DFT results

formula  symmetry  functional  remark  net magnetic moment μ [μB/atom]  experiment
YPaO4  I41/amd  r2SCAN meta-GGA  -  0.00  -
Hf2MoSi2  P4/mbm  r2SCAN meta-GGA  -  0.00  -
Pt2Ge3  Pnma  r2SCAN meta-GGA  -  0.00  -
CrSBr  Pmmn  r2SCAN+rVV10  the magnetic order is undecided  1.00  saturation moment per atom = 0.9167 μB (orthorhombic layered van der Waals, single crystal, in a saturating field, magnetization)
BaAuP  P63/mmc  r2SCAN+rVV10  -  0.00  -
SrPtH4  Immm  r2SCAN meta-GGA  -  0.00  -
Ra2ZrSe4  I4/mmm  r2SCAN+rVV10  -  0.00  -
HgTaS2  Pbcm  r2SCAN+rVV10  -  0.00  -
Y2PdTe6  C2/m  r2SCAN+rVV10  -  0.00  -
Ca3Pt2AuAs3  P-6m2  DFT (PBEsol)  -  0.00  -
Nd3Th2C4  Immm  r2SCAN meta-GGA  4f moments left out  0.10  -
PtAu  P63/mmc  DFT (PBEsol)  -  0.00  -
Y6B7F6  C2/m  r2SCAN+rVV10  -  0.00  -
CsNbSeBr4  C2  r2SCAN meta-GGA  -  0.00  -
Ca(SCN)2  P21/c  r2SCAN meta-GGA  -  0.00  -
LiMgIrGe  F-43m  DFT (PBEsol)  -  0.00  -